First-principles data

At the r2SCAN meta-GGA level, O6PdPt2Zn (space group Cmmm, no. 65) shows an electron density-of-states effective mass of 4.2 mₑ, an effective density of states for electrons at T = 300 K of 2.2e+20 cm^-3, an energy separation to the next conduction band of 0.27 eV, a hole mass of 1.4 mₑ, a valence-band density-of-states effective mass of 3.4 mₑ and an effective density of states in the valence band at 300 K of 1.6e+20 cm^-3. At the r2SCAN meta-GGA level, Zr8Te2S (space group C2/m) shows a total DOS at the Fermi energy calculated with SOC of 0.62 per eV per atom. At the r²SCAN+rVV10 level, C17H17ClN2O (space group P-1, no. 2) shows a 2p orbital population per N atom (occupied states) of 3.6, a mean energy of the filled nitrogen 2p states measured from the valence band edge of -5.48 eV, a 3p orbital population per Cl atom (occupied states) of 5.1 and a mean energy of the filled chlorine 3p states measured from the valence band edge of -3.77 eV. At the r²SCAN+rVV10 level, La3AsTe2 (space group C2/m) shows an E_f of -1.89 eV per atom. At the r2SCAN meta-GGA level, Ga3Ti (space group Pm-3m, no. 221) shows an E_f of -0.33 eV per atom. According to HSE06 hybrid DFT, FeNbO4 (space group Pna21) has a calculated E_g^dir of 3.74 eV. In experiments on FeNbO4 (alloy, Pbcn), the band gap is 2.08 eV (photoelectrochemical spectral response). According to r2SCAN meta-GGA, BaCrN4Pu2 (space group Cmcm, no. 63) has a total DOS at the Fermi energy calculated with SOC of 0.51 per eV per atom. According to r²SCAN+rVV10, Ag2BiSn (space group Pbcm, no. 57) has a bare intraband plasma frequency ħω_p of 5.78 eV, a minimum unscreened plasma energy over polarizations of 5.47 eV, a first (lowest) plasmon energy of 11.40 eV, a plasmonic figure of merit −ε′/ε″ at 633 nm of 1.3, an absorptance averaged over the solar spectrum in the opaque limit of 20 % and a visible transmittance T_vis at a film thickness of 10 nm of 23 %. At the r2SCAN meta-GGA level, InPd2Pt (space group Pmmn, no. 59) shows an absolute value of the nuclear quadrupole coupling constant of indium of 26.7 MHz and a highest pure quadrupole resonance frequency of indium of 4.38 MHz. According to r2SCAN meta-GGA, CMnSc (space group C2/m, no. 12) has an absolute value of the nuclear quadrupole coupling constant of manganese of 20.8 MHz, a highest pure quadrupole resonance frequency of manganese of 5.55 MHz, an EFG V_zz (C) of 0.63 ×10²¹ V/m² and a η_Q(C) of 0.52. According to r²SCAN+rVV10, Rb2ZrAs2 (space group Ibam) has a VB1–VB2 splitting of 0.59 eV. At the r2SCAN meta-GGA level, CaCuF5 (space group P21/c, no. 14) shows an EFG V_zz (Ca) of 1.98 ×10²¹ V/m², a η_Q(Ca) of 0.56, an absolute value of the nuclear quadrupole coupling constant of calcium of 1.96 MHz, a highest pure quadrupole resonance frequency of calcium of 0.406 MHz, an EFG V_zz (Cu) of 7.00 ×10²¹ V/m² and a η_Q(Cu) of 0.08. According to r2SCAN meta-GGA, As3BaCu2Zn2 (space group Cmcm, no. 63) has an ε_2^inter(3 eV) of 16 and an ε_2^inter(5 eV) of 9.4. At the r²SCAN+rVV10 level, C7H7ClCuNO (space group P21/c, no. 14) shows a VB1–VB2 splitting of 0.00 eV. According to r2SCAN meta-GGA, B12ScY (space group P4/mmm, no. 123) has a plasma frequency of 4.62 eV, an rms Fermi velocity ⟨v_F²⟩^(1/2) of 7.29 ×10⁵ m/s, an electrical resistivity times electron MFP of 17.6 ×10⁻¹⁶ Ω m², a plasma frequency along the direction where it is lowest of 4.34 eV, a largest principal plasma frequency of 4.75 eV and a product of bulk resistivity and mean free path (ρ_0λ) along the optimal axis of 16.5 ×10⁻¹⁶ Ω m². According to r2SCAN meta-GGA, GeMn5Ru6 (space group Cmmm, no. 65) has a 4p orbital population per Ge atom (occupied states) of 2.9 and an occupied Ge 4p band center relative to the Fermi level of -4.36 eV. According to r2SCAN meta-GGA, La2NiTiS5 (space group Cmc21) has a plasma frequency of 0.25 eV, an rms Fermi velocity ⟨v_F²⟩^(1/2) of 1.36 ×10⁵ m/s, a plasma frequency along the direction where it is lowest of 0.20 eV, a largest principal plasma frequency of 0.30 eV, a product of bulk resistivity and mean free path (ρ_0λ) along the optimal axis of 810 ×10⁻¹⁶ Ω m² and a charge-current spin polarization P_j of 49 %. According to r²SCAN+U+rVV10, Cl6CrRb3 (space group R-3c, no. 167) has an effective density of states in the valence band at 300 K of 6.8e+20 cm^-3, a splitting between the top valence band and the next same-spin band of 0.00 eV and an energy offset to the valence-band maximum of the other spin channel of 0.06 eV. At the r2SCAN meta-GGA level, AmBa2O6Ti (space group Fm-3m, no. 225) shows a Ti–O nearest-neighbor distance of 1.98 Å, an Am–O nearest-neighbor distance of 2.21 Å and a Ba–O nearest-neighbor distance of 2.96 Å. At the r2SCAN meta-GGA level, YPd4In (space group F-43m) shows a 5p orbital population per In atom (occupied states) of 1.9 and an occupied In 5p band center relative to the Fermi level of -3.48 eV. According to r2SCAN meta-GGA, PrC6N9 (space group Cmcm) has an average Bader volume per Pr atom of 17.2 Å3, an average Bader volume per C atom of 7.2 Å3 and an average Bader volume per N atom of 18.5 Å3. According to r2SCAN meta-GGA, Na2Al(OH)4Cl (space group P4/nmm) has a VB1–VB2 splitting of 0.21 eV. At the r2SCAN meta-GGA level, Au14SnSb (space group Amm2) shows a ⟨q_Bader⟩(Au) of -0.11 e, a ⟨q_Bader⟩(Sn) of 0.84 e and a ⟨q_Bader⟩(Sb) of 0.64 e. According to r2SCAN meta-GGA, Mn (space group Cmcm, no. 63) has an orbital-resolved DOS at E_F for Mn 3d (eV⁻¹ per Mn atom) of 0.40.